Calculated properties

SrAg$_{6}$Al$_{4}$Ge$_{2}$O$_{12}$ (C2/m, #12) | DFT-r2SCAN | calculated band gap: 0.00 eV
indium rhenium oxide In$_{6}$ReO$_{12}$ (R-3, #148) | DFT-HSE06 | calculated band gap: 1.27 eV
sodium indium arsenide Na$_{3}$InAs$_{2}$ (Ibam, #72) | DFT-HSE06 | calculated band gap: 1.05 eV
GaSiAsSe (R3m, #160) | DFT-r2SCAN | calculated band gap: 1.33 eV
Bi2Sn2Se5 (P-3m1) | DFT-r2SCAN | calculated band gap: 0.53 eV
Ca$_{3}$SnSe$_{2}$S$_{2}$ (P4/mmm, #123) | DFT-HSE06 | calculated band gap: 0.20 eV
magnesium titanium oxide Mg$_{2}$TiO$_{3}$ (R-3m, #166) | DFT-HSE06 | calculated band gap: 1.15 eV
cobalt telluride CoTe$_{2}$ (Pnma, #62) | DFT-r2SCAN | calculated band gap: 0.00 eV; vs observed: CoTe2 (Pnnm): band gap 0 eV (a metal, no gap)
Na$_{9}$Tl$_{3}$Bi$_{4}$ intermetallic (Pm-3m, #221) | DFT-HSE06 (remark: without spin-orbit coupling) | calculated band gap: 0.31 eV
LaAcO$_{2}$Te (Cmcm, #63) | DD-r2SCANH with spin-orbit coupling | calculated band gap: 3.21 eV
Cs$_{6}$Rb$_{2}$HfSnO$_{8}$ (P2$_{1}$, #4), start: r²SCAN | GW (G0W0@r2SCAN) | calculated band gap: 4.85 eV
B$_{2}$O$_{3}$ (Ia-3, #206) | DFT-HSE06 | calculated band gap: 8.26 eV; vs observed: B2O3 (amorphous): optical gap 7.2 eV (UV absorption edge)
AuBSe$_{2}$ (I-42d, #122) | DFT-HSE06 | calculated band gap: 1.63 eV
barium cadmium selenide Ba$_{2}$CdSe$_{3}$ (Pnma, #62) | DFT-HSE06 | calculated band gap: 2.59 eV
hafnium cobalt silicide Hf$_{4}$CoSi (P4/mcc, #124) | DFT-r2SCAN | calculated band gap: 0.00 eV
Tl2HgS4 (P-42m) | DFT-HSE06 | calculated band gap: 1.18 eV